Calculations on hexagonal CsI in No. 194 (under 1 GPa pressure) with WC yield a calculated bandgap of 3.95 eV. In experiments on CsI (CsCl type, Pm-3m) at ambient pressure, the band gap is 6.1 eV (mostly low-temperature values).
With SevenNet-0 (machine-learned potential), we obtain for tetragonal Co2RuPtCu4 in No. 99 a G_H of 39.57 GPa, an aggregate Young's modulus Y (VRH) of 110.1 GPa, a C11 of 264.3 GPa, a C12 of 121.4 GPa, a C13 of 144.8 GPa and a C33 of 182.7 GPa.
With DFT-r2SCAN, we obtain for hexagonal InScO3 in No. 194 a calculated bandgap of 3.01 eV.
Calculations on a two-dimensional structure of ZrSeTe (in-plane strain: +1.5%, biaxial) with DFT-r2SCAN (remark: doubtful) yield an ionisation energy of 5.27 eV.
With SevenNet-0 (machine-learned potential), we obtain for trigonal Pb2HgSeTe2 in No. 156 a ΔH_f of -0.32 eV per atom.
Calculations on tetragonal Sr2FeO2Br2 in No. 139 with DFT (LDA) (remark: doubtful: it includes the strain energy of another functional's geometry) yield a ΔH_f of -2.45 eV per atom.
With DFT-PBEsol, we obtain for tetragonal TiTaNbCo9 in No. 99 ((110) plane strained biaxially by +3%) a unit cell dimension a of 3.592 angstrom, a c-axis lattice parameter of 11.00 angstrom, a crystal density of 9.982 g/cc, a nearest-neighbor distance averaged over all atoms of 2.480 angstrom, a shortest Nb–X distance (X in the first shell) of 2.480 angstrom and a maximum distance from Nb to its first-shell neighbors of 2.599 angstrom.
With rSCAN, we obtain for tetragonal Ba2ZrPbO6 in No. 123 a calculated smallest direct gap of 1.337 eV.
With DFT-PBE, we obtain for tetragonal La2TiFeO6 in No. 123 a volume of 12.1 A^3/atom.
Calculations on cubic BaTaO3 in No. 221 with AM05 yield an electronic DOS in a window of about ±0.2 eV centered on the Fermi energy of 0.229 states/eV per atom.
With SevenNet-0+D3(BJ) (machine-learned potential), we obtain for rhombohedral Mg2Cd2Zn3Te7 in No. 160 a softest optical mode frequency at q = 0 (negative if unstable) of 16.23 cm⁻¹.
With PET-OMat-S (machine-learned potential), we obtain for tetragonal TiNbRu2 in No. 123 (remark: without LO-TO splitting) a highest phonon wavenumber at q = 0 (without LO–TO splitting) of 290 cm⁻¹.
Calculations on tetragonal Ga3As2Sb in No. 119 with DFT-r2SCAN yield a calculated bandgap of 0.42 eV.
With DFT-PBEsol, we obtain for PbTe2O5 in P21/c a ΔH_f of -1.11 eV per atom.
With DFT-PBEsol, we obtain for orthorhombic NbSi in No. 65 a volume of 15.4 A^3/atom.
With MACE-MPA-0 (machine-learned potential), we obtain for orthorhombic SrCaO2 in No. 62 a softest optical mode frequency at q = 0 (negative if unstable) of 44.48 cm⁻¹.
Calculations on PrMnCo in Ima2 (+2.4% biaxial strain in the (001) plane) with DFT-PBE yield a volume of 16.0 A^3/atom.
With DFT (LDA), we obtain for monoclinic FeCoNi2B4 in No. 8 (remark: doubtful: it includes the strain energy of another functional's geometry) an energy per atom referenced to the Pmm2-ordered phase with 60% unlike pairs of -4.932 meV per atom.
With MACE-MPA-0 (machine-learned potential), we obtain for monoclinic Mg2CdZnO4 in No. 6 ((001) plane strained biaxially by +1.6%) an E_strained − E_unstrained of 2.983 meV per atom and an average in-plane normal stress (+ tensile, − compressive) of 2.241 GPa.
With DFT-PBEsol, we obtain for CoSnO3 in R-3 (remark: not the ground state) a largest local magnetic moment (spin contribution) of 2.481 μ_B.
Calculations on orthorhombic TiGeSi in No. 43 (under 1.5 GPa pressure) with DFT-PBE yield an electronic DOS in a window of about ±0.2 eV centered on the Fermi energy of 0.370 states/eV per atom.
Calculations on cubic YCr3Co4O12 in No. 204 with PBE+U yield a volume of 9.5 A^3/atom.
Calculations on SrBi2Ta2O9 in I4/mmm (-2% biaxial strain in the (001) plane) with DFT-r2SCAN yield a volume of 13.2 A^3/atom. Experiment gives unstrained SrBi2Ta2O9 (I4/mmm) a volume of 13.85 Å³/atom (diffraction).
Calculations on tetragonal WCoSi2 in No. 123 with MACE-MPA-0 (machine-learned potential) yield a volume of 12.1 A^3/atom.